First-principles data

S3 Sb4 (Pnma, no. 62) by r²SCAN => maximum IR mode intensity 170 km/mol per formula unit, ΣI_IR/V (all modes) 3.27 km/mol per Å³, fraction of the total IR intensity in the strongest line 22 %, maximum zone-center phonon frequency without the nonanalytic correction 346 cm^-1
Pb4 S4 Sn1 Te1 (R3m, no. 160) by r²SCAN => maximum IR mode intensity 6959 km/mol per formula unit, ΣI_IR/V (all modes) 41.34 km/mol per Å³, fraction of the total IR intensity in the strongest line 61 %, maximum zone-center phonon frequency without the nonanalytic correction 230 cm^-1
Au2 Ba1 S4 Sn1 (C222_1, no. 20) by r2SCAN+rVV10 => maximum IR mode intensity 250 km/mol per formula unit, ΣI_IR/V (all modes) 7.55 km/mol per Å³, fraction of the total IR intensity in the strongest line 16 %, maximum zone-center phonon frequency without the nonanalytic correction 352 cm^-1
O6 V1 Y3 (Ibca, no. 73) by r²SCAN => maximum IR mode intensity 1210 km/mol per formula unit, ΣI_IR/V (all modes) 64.37 km/mol per Å³, fraction of the total IR intensity in the strongest line 14 %, maximum zone-center phonon frequency without the nonanalytic correction 608 cm^-1
Ba1 Cu2 O2 (I4_1/amd, no. 141) by r2SCAN+U => maximum IR mode intensity 536 km/mol per formula unit, ΣI_IR/V (all modes) 21.61 km/mol per Å³, fraction of the total IR intensity in the strongest line 30 %, maximum zone-center phonon frequency without the nonanalytic correction 593 cm^-1
Ba1 Cu2 O10 Pt1 Sr2 Y2 (C2/m, no. 12) by r2SCAN+U => maximum IR mode intensity 1646 km/mol per formula unit, ΣI_IR/V (all modes) 44.36 km/mol per Å³, fraction of the total IR intensity in the strongest line 15 %, maximum zone-center phonon frequency without the nonanalytic correction 647 cm^-1
nickel antimonate (P4_2/mnm, no. 136) by r2SCAN+U => maximum IR mode intensity 1951 km/mol per formula unit, ΣI_IR/V (all modes) 62.61 km/mol per Å³, fraction of the total IR intensity in the strongest line 31 %, maximum zone-center phonon frequency without the nonanalytic correction 797 cm^-1
Co1 Cu2 O5 Si1 (C2/m, no. 12) by r2SCAN+U => maximum IR mode intensity 873 km/mol per formula unit, ΣI_IR/V (all modes) 50.83 km/mol per Å³, fraction of the total IR intensity in the strongest line 17 %, maximum zone-center phonon frequency without the nonanalytic correction 964 cm^-1
lanthanum cobalt manganite (C2/m, no. 12) by r²SCAN => maximum IR mode intensity 1431 km/mol per formula unit, ΣI_IR/V (all modes) 87.73 km/mol per Å³, fraction of the total IR intensity in the strongest line 14 %, maximum zone-center phonon frequency without the nonanalytic correction 631 cm^-1; vs experimental value: La2CoMnO6 (P21/c): highest zone-centre phonon 646 cm⁻¹ (polycrystal, 300 K, Raman)
Cd2 O1 S1 (I-42d, no. 122) by r²SCAN => maximum IR mode intensity 689 km/mol per formula unit, ΣI_IR/V (all modes) 23.55 km/mol per Å³, fraction of the total IR intensity in the strongest line 36 %, maximum zone-center phonon frequency without the nonanalytic correction 436 cm^-1
Ba1 Cu4 Li1 O13 V3 (P2_1/m, no. 11) by r2SCAN+U => maximum IR mode intensity 1927 km/mol per formula unit, ΣI_IR/V (all modes) 64.65 km/mol per Å³, fraction of the total IR intensity in the strongest line 11 %, maximum zone-center phonon frequency without the nonanalytic correction 939 cm^-1
Cr4 Fe1 Mg1 O8 (F-43m, no. 216) by r²SCAN => maximum IR mode intensity 2964 km/mol per formula unit, ΣI_IR/V (all modes) 80.88 km/mol per Å³, fraction of the total IR intensity in the strongest line 25 %, maximum zone-center phonon frequency without the nonanalytic correction 670 cm^-1